crystal, space group, system, functional, remark, polycrystalline longitudinal sound velocity [km/s], "speed of sound (shear waves, polycrystal) [km/s]", θD^el [K], measured
cubic BaPbO3, Pm-3m, -, LDA, -, 5.143, 2.912, 387.7, "BaPbO3 (phase not stated): Debye temperature = 166 K (oxygen-deficient, n-type)"
bcc tantalum metal, -, -, SevenNet-0 (machine-learned potential), -, 3.598, 0.811, 104.7, "longitudinal speed of sound = 4240 m/s (293 K), transverse speed of sound = 2.031 km/s (298 K, quasi-isotropic), Debye temperature = 240 K (bcc)"
L12 PtFe3, Pm-3m, -, SevenNet-0 (machine-learned potential), -, 4.127, 1.600, 229.2, -
alpha-cesium lead tribromide, -, -, PET-OMat-S (machine-learned potential), -, 2.554, 1.337, 126.8, -
lanthanum mononitride, Fm-3m, in the TmN lattice, PET-OMat-S (machine-learned potential), -, 6.383, 2.311, 324.8, "unstrained LaN (B1, Fm-3m): Debye temperature = 300 K (calorimetric, computed per mole of metal atoms only, low-temperature specific heat)"
Lu4Sb3P, Pm-3m, -, PET-MAD-S 1.6 (machine-learned potential), -, 4.081, 2.514, 279.3, -
rock-salt yttrium monobismuthide, -, -, PET-OMat-S (machine-learned potential), -, 3.330, 1.838, 192.4, -
L12 InPt3, -, -, SevenNet-0 (machine-learned potential), -, 3.751, 1.482, 195.9, "Debye temperature = 272 K (Cu3Au type, calorimetric, extrapolated to 0 K)"
rock-salt tin(II) selenide, Fm-3m, -, r²SCAN, -, 4.022, 2.321, 255.4, "SnSe (Pnma): transverse speed of sound = 1250 m/s, or 1.25 km/s (ultrasonic pulse echo); SnSe (orthorhombic Pnma): Debye temperature = 206 K (single crystal, calorimetric, heat capacity); SnSe (α, Pnma): longitudinal speed of sound = 2717 m/s, or 2.717 km/s"
cubic dimagnesium germanide, -, -, GGA-PBEsol, -, 5.963, 3.748, 442.0, "Debye temperature = 488 K (calorimetric, specific heat)"
calcium tin oxide, Pm-3m, in the SrSnO3 lattice, CHGNet 0.3.0 (machine-learned potential), -, 6.457, 3.309, 458.7, "unstrained CaSnO3 (orthorhombic, Pnma): longitudinal speed of sound = 6.97 km/s (polycrystal), transverse speed of sound = 4.02 km/s (polycrystal)"
BaCu3Ru4O12, Im-3, -, SevenNet-l3i5 (machine-learned potential), -, 6.468, 3.104, 469.7, -
MgCuSn, F-43m, -, PET-OMAD-S (machine-learned potential), -, 4.438, 2.489, 307.0, -
YLa3C, Pm-3m, -, PET-MAD-S 1.6 (machine-learned potential), -, 3.271, 1.814, 192.9, -
Sc3BSn, Pm-3m, in the Sc3BPb lattice, GGA-PBEsol, -, 6.343, 4.002, 484.8, -
Au2O, Pn-3m, -, PET-MAD-S 1.6 (machine-learned potential), -, 2.889, 0.192, 25.06, -
Si7Ge4Sn3, Cm, -, optB88-vdW, -, 5.495, 3.371, 381.1, -
Ga4P3As, Cm, -, GGA-PBEsol, -, 5.752, 3.358, 403.8, -
MnMo, Pm-3m, -, PET-OMat-S (machine-learned potential), -, 5.327, 2.343, 332.0, -
Ga4ZnCdO8, F-43m, -, GFN1-xTB (tight binding), -, 4.676, 2.277, 333.7, -
Al2GaBAs4, Pmm2, -, GGA-PBEsol, -, 5.732, 3.282, 397.5, -
CuMg3O4, P2/m, -, GGA-PBE, -, 7.707, 4.230, 660.1, -
rock-salt lutetium mononitride, -, -, GGA-PBEsol, -, 5.782, 3.594, 502.1, -
PtRb2H6, Fm-3m, in the Cs2PtH6 lattice, GGA-PBEsol, doubtful, 2.182, 1.290, 158.8, -
metallic rhodium, -, -, CHGNet 0.3.0 (machine-learned potential), -, 5.008, 2.158, 299.5, "longitudinal speed of sound = 6190 m/s (fcc, 293 K), transverse speed of sound = 3.64 km/s (polycrystal), Debye temperature = 480 K (fcc)"
beta-LiAl, Fd-3m, -, PET-MAD-S 1.6 (machine-learned potential), -, 7.389, 4.639, 604.8, -
hcp copper, -, -, GGA-PBE, -, 4.820, 2.374, 346.6, "Cu (Fm-3m): longitudinal speed of sound = 4.62 km/s (ultrasonic), transverse speed of sound = 2.27 km/s (approximate); Cu (phase not stated): Debye temperature = 343 K (low temperature limit)"
HgCd3S4, P-43m, in the Cd3HgSe4 lattice, Stillinger-Weber (force field), -, 4.215, 2.553, 277.4, -
AlCoMoTi, F-43m, -, PET-OMat-S (machine-learned potential), -, 5.505, 2.307, 319.8, -
L10 platinum manganese, -, -, GGA-PBEsol, not the ground state, 4.379, 2.288, 313.3, -
Hg4TeSe3, P-43m, -, GGA-PBEsol, -, 2.895, 1.308, 140.8, -
HgTe, F-43m, -, LDA, -, 2.868, 1.358, 140.5, "longitudinal speed of sound = 2.76 km/s (298 K), Debye temperature = 142.8 K (from elastic constants, limit T to 0 K)"